| crystal | symmetry | case | theory | remark | result | experimental value |
|---|---|---|---|---|---|---|
| SnSiGe₂ | P3m1 | Ga substituting for Si (site 2 of 3), 1 in 9 | DFT (LDA) | - | theoretical energy of the lowest unoccupied state relative to the highest occupied state 0.000 eV | - |
| Cs4LiFeBr8 | P4/mmm | - | PBE0 | - | theoretical energy of the lowest unoccupied state relative to the highest occupied state 0.688 eV; maximum local spin moment 3.075 μ_B | - |
| Sn₂GeSi | P3m1 | - | DFT-PBEsol | - | theoretical energy of the lowest unoccupied state relative to the highest occupied state 0.000 eV | - |
| WMoSe2Te2 | P-6m2 | Sb substituting for Se, 25% Sb | DFT-HSE06 | doubtful: the moment doesn't fit the electron count, so bands are partly filled on this k-mesh | theoretical energy of the lowest unoccupied state relative to the highest occupied state 0.000 eV; total spin moment per cell 0.513 μ_B; maximum local spin moment 0.352 μ_B | - |
| Ga₃B₂As₅ | Cm | neutral interstitial B, 30-atom cell | DFT-PBEsol | doubtful: the moment doesn't fit the electron count, so bands are partly filled on this k-mesh | theoretical energy of the lowest unoccupied state relative to the highest occupied state 0.000 eV | - |
| In₅GaAs₆ | Pm | - | DFT-PBE | - | theoretical energy of the lowest unoccupied state relative to the highest occupied state 0.000 eV | - |
| CoC₂N₂S₂ | C2/m | - | DFT-HSE06 | - | theoretical energy of the lowest unoccupied state relative to the highest occupied state 1.358 eV; maximum local spin moment 0.831 μ_B | ordered moment = 3.02 μB (for Co, 1.5 K, neutron powder diffraction) |
| Sn₃GeSi₂N₈ | C2 | In substituting for Si, 1 in 4 | DFT-PBEsol | - | theoretical energy of the lowest unoccupied state relative to the highest occupied state 0.000 eV | - |
| InGaSbAs | P3m1 | neutral In vacancy, 36-atom cell | PW91 | - | theoretical energy of the lowest unoccupied state relative to the highest occupied state 0.000 eV | - |
| Bi₂SbTe₃ | P3m1 | neutral Te-on-Sb antisite (3-fold site), 36-atom cell | PBE+D3(BJ) | - | theoretical energy of the lowest unoccupied state relative to the highest occupied state 0.000 eV | - |
| Al₈As₂PN₅ | C222 | far pair | SCAN | - | theoretical energy of the lowest unoccupied state relative to the highest occupied state 0.000 eV | - |
| TaNb5N6 | Pmm2 | O substituting for N (site 4 of 4), 1 in 12 | DFT-PBE | - | theoretical energy of the lowest unoccupied state relative to the highest occupied state 0.000 eV | - |